Computed values

Within DFT (r2SCAN), AlHO in I4/mmm is found to have an average volume per atom of 9.3 Å^3/atom.
Within DFT (PBE), intermetallic Pt₂AuCd in P2/m is found to have an average volume per atom of 17.1 Å^3/atom.
Within our DFT code (PBE), type-B CoSi₂ on silicon doped at 3 × 10²⁰ cm⁻³ with phosphorus occupying 1/3 of the sites in plane 1 is found to have an interfacial separation energy of 2.24 J/m2, a depth of the Fermi level EF inside the slab's energy bands of 0.00 eV, a common logarithm of the n-contact specific contact resistance of -9.27 Ω cm² and a log10 specific contact resistivity, p-type of -8.69 Ω cm².
GaAs:Be (N_Be = 10^20 cm⁻³, T_growth = 900 °C, anion share = 0.4) was studied in VASP (PBEsol with hybrid band edges), where its base-10 logarithm of the hole concentration per cm³ equals 19.96, its log10(compensating charge concentration [cm^-3]) equals 18.54 and its chemical-potential supersaturation equals -0.0173 eV.
La2Pd2Cd in P4/mbm was studied in r2SCAN+rVV10, where its magnetic moment per atom equals 0.00 μ_B/atom.
intermetallic FeGa₂ in I4/mmm was studied in DFT (r2SCAN), where its largest atomic magnetic moment equals 1.71 μB, its net magnetization equals 0.00 T, its abs(P(EF)) equals 0.0 % and its energy gain of the FM state over the most stable alternative spin configuration equals -128 meV per magnetic atom.
SnSe, doped with 10^19 cm⁻³ Na, grown at 450 °C with anion share 1 was studied in HSE (33% exact exchange) defect energies in mass action (remark: in holes, at the solubility limit), where its log10 of the doping limit per cubic centimeter equals 19.45.
Within DFT (r2SCAN), the calcium dysprosium silicide Ca₂DySi₃ in Cmcm is found to have an average volume per atom of 22.8 Å^3/atom.
LiTe₂O₄Cl in P4/mmm was studied in r2SCAN+rVV10, where its average volume per atom equals 14.0 Å^3/atom.
Within DFT (r2SCAN), Ti₄GeN₃ in P6₃/mmc is found to have a heat of formation of -1.62 eV/atom.
The (0001) surface of NaCu4Sb2 in R-3m was studied in DFT (r2SCAN), where its surface energy equals 0.35 J/m2.
Within DFT (r2SCAN), the praseodymium ruthenium phosphide PrRu₂P₂ in I4/mmm (remark: 4f moments left out) is found to have a magnetic moment per atom of 0.00 μ_B/atom.
Within DFT (r2SCAN), intermetallic LiMgHfPd in F4̄3m is found to have a mass density of 7.76 g/cc, a decomposition energy (negative if stable) of 120 meV atom⁻¹, an E_coh per atom of 3.76 eV/atom and a total density of states (TDOS) at EF of 0.54 per eV per atom.
the thulium copper sulfide TmCuS₂ in P3m1 was studied in DFT (r2SCAN), where its elongation of the crystal's equilibrium form equals 1.
Within DFT (r2SCAN), intermetallic SrScSn in I4/mmm is found to have an E_surf for the lowest-energy termination of the most easily formed face of 0.40 J/m2 and a Φ (lowest-energy face, lowest-energy termination) of 2.48 eV.
In experiments on PtGa (P213), the formation enthalpy is -115 kJ/mol (give or take 0.024, by direct synthesis calorimetry). PtGa in P213 (compare: structure) was studied in DFT (PBEsol), where its volume calculated with the PBEsol functional equals 14.73 Å^3/atom and its PBEsol formation enthalpy ΔHf at 0 K equals -0.664 eV/atom.